Simulation summary

Within GGA-PBE, 10H-SiC (P3m1) is found to have an electron effective mass m* of 0.49 m0. Experimentally, SiC (phase not stated) has an electron mass of 0.6 m_e.

Within GGA-PBE, Mg3CdZn2Se6 (P3m1) (+1.12% shear strain between [1-100] and [0001]) is found to have an electron effective mass m* of 0.13 m0.

Within revPBE+D3(BJ), Cd1 Hg4 Se1 Te4 (R3m) is found to have a formation energy of -0.12 eV atom⁻¹.

B2 Co3 Gd1 (P6/mmm) (under uniaxial strain of +3% in the [0001] direction) was studied in GGA-PBEsol (remark: doubtful), where its energy difference ΔE with respect to the unstrained lattice equals 6.437 meV atom⁻¹.

Within GGA-PBE, α′-Ag3In (Pm-3m) (+3% uniaxial strain along [001]) is found to have an electronic density of states near the Fermi level (within about 0.2 eV) of 0.306 states/eV per atom and an avg. Fermi velocity vF of 11.68 10⁵ m/s.

Within HSE06@PBE, Al2 Ga1 In3 N6 (P3m1) is found to have a calculated Eg (direct) of 1.644 eV.

GeSiO4 (Cmmm) was studied in DFT-LDA, where its lowest zone-centre optic mode frequency (negative when imaginary) equals 182.8 cm-1, its average high-frequency dielectric constant equals 3.810 and its polarization-averaged long-wavelength refractive index equals 1.952.

Within GGA-PBEsol, Bi2 Cl1 O4 Y1 (P4/mmm) (+1.5% isotropic strain within the (110) plane) is found to have a V/N of 16.7 Å^3/atom. In the lab, unstrained Bi2 Cl1 O4 Y1 (P4/mmm) shows a volume of 16.46 Å³/atom (diffraction).

NbW3Se4Te4 (Pm) (+4.5% shear strain between [010] and [100]) was studied in PBE+D3(BJ), where its energy difference ΔE with respect to the unstrained lattice equals 8.787 meV atom⁻¹ and its σ_shear equals 2.781 GPa.

Ga1 In1 N1 Sb1 (Pmc2_1) (under uniaxial strain of -2% in the [001] direction) was studied in PET-OMAD-S (machine-learned potential), where its energy difference ΔE with respect to the unstrained lattice equals 2.835 meV atom⁻¹ and its σ (uniaxial, tension positive) equals -2.111 GPa.

diamond (C) (+2% isotropic strain within the (110) plane) was studied in PET-OMat-S+D3(BJ) (machine-learned potential), where its energy difference ΔE with respect to the unstrained lattice equals 16.36 meV atom⁻¹ and its ⟨σ∥⟩ (tension positive) equals 22.38 GPa.

Within WC, ordered Zr0.75Ti0.25N (P4/mmm) is found to have an electronic density of states near the Fermi level (within about 0.4 eV) of 0.383 states/eV per atom.